DFT results

r2SCAN+D4 gives tetragonal ordered Ga₀.₂Al₀.₈N (I4/m) (under 8 GPa pressure) a computed minimum direct band gap of 4.878 eV.

PET-MAD-S 1.6 (machine-learned potential) predicts that Mg4LaGa3 (P4/mmm) has a min. optical phonon freq. at Γ (imag. as negative) of 67.99 cm⁻¹.

DFT (r2SCAN) predicts that TaNO (I41md) (-1.5% biaxial strain in the (001) plane) (remark: doubtful: two programs disagree under PBEsol) has a linear birefringence (e-ray index minus o-ray index) of -0.048.

MACE-MPA-0 (machine-learned potential) gives rhombohedral GeSi₈C (R3m) (remark: without LO-TO splitting) an ω_max(Γ) of 631 cm⁻¹.

DFT (r2SCAN) predicts that Hf3Si2 (P4/mbm) (-1% biaxial strain in the (110) plane) has a min. optical phonon freq. at Γ (imag. as negative) of 101.0 cm⁻¹.

r2SCAN+rVV10 gives SnTe (Pnma) (at 4 GPa) (remark: without LO-TO splitting) an ω_max(Γ) of 147 cm⁻¹.

DFT (r2SCAN) predicts that SrLi2 (P6/mmm) has a formation energy from the elements of 0.04 eV atom⁻¹.

WC gives GaAl3N4 (C2/m) (-1.5% biaxial strain in the (001) plane) a computed E_gap of 3.14 eV. Experiment gives Al0.75Ga0.25N (alloy, wurtzite, P63mc) a band gap of 5.25 eV (film, 300 K, deep-UV photoluminescence).

DFT (r2SCAN) predicts that monoclinic Al₂S₃ (Cc) has a calculated density of 2.292 g/cc, an average nearest-neighbour interatomic distance of 2.224 Å, a cell length a of 6.413 Å, a length of lattice vector b of 11.26 Å, a c of 6.360 Å and a β (conventional cell) of 108.7 deg. Experiment gives Al2S3 (γ, ordered-vacancy wurtzite type, trigonal) a density of 2.36 g/cm³.

GFN1-xTB (tight binding) gives orthorhombic ordered Sn₀.₁Si₀.₄Ge₀.₅ (Imm2) a computed E_gap of 0.28 eV.

DFT (r2SCAN) predicts that C49 ZrSi₂ (under 6 GPa pressure) has a cell length a of 3.645 Å, a length of lattice vector b of 14.55 Å, a c of 3.629 Å, a calculated density of 5.088 g/cc, an average nearest-neighbour interatomic distance of 2.543 Å and a shortest Si–X distance (X in the first shell) of 2.376 Å. In the lab, ZrSi2 (Cmcm) shows a = 3.697, b = 14.74, c = 3.666 Å (powder, Debye-Scherrer X-ray diffraction, on the paper's own axes). In the lab, ZrSi2 (orthorhombic, Cmcm) at ambient pressure shows a density of 4.88 g/cm³ (theoretical density).

hybrid DFT (HSE06) predicts that rhombohedral SrSb₂HfO₆ (R3) has a min. optical phonon freq. at Γ (imag. as negative) of 19.67 cm⁻¹.